Sc3Te2S2 (C2/m) by r2SCAN -> volume 23.8 Å^3/atom
CuAuF5 (P-1) by r2SCAN -> volume 13.7 Å^3/atom; vs expt.: volume 13.74 Å³/atom (diffraction)
eta-W3Mn3C by r2SCAN -> volume 12.8 Å^3/atom
ThMo2Ge2C (P4/mmm) by r2SCAN -> volume 16.6 Å^3/atom
Sn3Te2Se (P-3m1) by PBEsol -> volume 29.3 Å^3/atom
Ho2TeS2 (P-3m1) by r2SCAN -> volume 26.1 Å^3/atom
NaZr4Se8 (R-3m) by r2SCAN+rVV10 -> volume 26.2 Å^3/atom
PrCo2Ge2 (I4/mmm) by r2SCAN -> volume 16.9 Å^3/atom